PBE gives the (1 1 0) face of WGeSi [P4/mmm] (4.6 Å film) a work function of 4.63 eV.
r²SCAN predicts that the (0 1 0) face of Sn$_{2}$Si$_{3}$CGe$_{4}$ [Imm2] (4.0 Å film) has a work function of 4.47 eV.
r²SCAN predicts that the (11$\bar{2}$0) face of Hf$_{4}$CN$_{3}$ [R$\bar{3}$m] (6.4 Å film) has a work function of 3.42 eV.
PBE gives the (1 0 0) face of Al$_{4}$Cu$_{3}$ [C2/m] (13.1 Å film) a work function of 4.29 eV.
PBE predicts that the (0 0 1) face of MoSi2-type CuHf$_{2}$ (22.3 Å film) has a work function of 3.91 eV.
In the lab, NbSe2 (P63/mmc) shows a work function of 5.9 eV. PBE predicts that a sheet of 3R-NbSe2 [R3m] (2 layers) has a work function of 5.54 eV.
PBEsol predicts that the (11$\bar{2}$0) face of Ni$_{2}$La$_{2}$I [P$\bar{6}$m2] (8.1 Å film) has a work function of 3.09 eV.
r²SCAN+SOC gives a sheet of MoReS4 [Pm] (3 layers) a work function of 4.61 eV.
PBE+D3(BJ) predicts that a sheet of TiHfSe$_{4}$ [C2/m] (1 layer) has a work function of 5.23 eV.
LDA gives Ge replacing Ga in a sheet of GaInS$_{2}$ (25% Ge) (remark: doubtful) a work function of 4.87 eV.
PBEsol gives the (1 0 0) face of PdRuGeSi [P2$_{1}$] (4.8 Å film) (remark: doubtful: the cells may differ in a second way, such as a distortion that only some of them made, so their differences needn't come from the stated change) a work function of 4.53 eV.
r²SCAN gives the (0 0 1) face of PdFeSi$_{2}$ [P2$_{1}$] (9.3 Å film) (remark: doubtful) a work function of 4.69 eV.